Calculated properties

Within PET-MAD-S 1.6 (machine-learned potential), ZrVMo2N4 (space group P3m1) is found to have a bulk elastic modulus of 282 GPa.
Within DSH, C4S6 (space group P21/c) is found to have a computed smallest valence-to-conduction band gap at the same k-point of 2.838 eV.
Within r2SCAN+D3(BJ), AsNS2Cl6 (space group Immm) is found to have an E_form of -0.36 eV atom⁻¹.
Within r²SCAN, ZnAs2 (space group Pa-3) is found to have an E_form of 0.10 eV atom⁻¹. When ZnAs2 (P21/c) is measured, the formation enthalpy is -73.61 kJ/mol (emf of a molten-salt cell).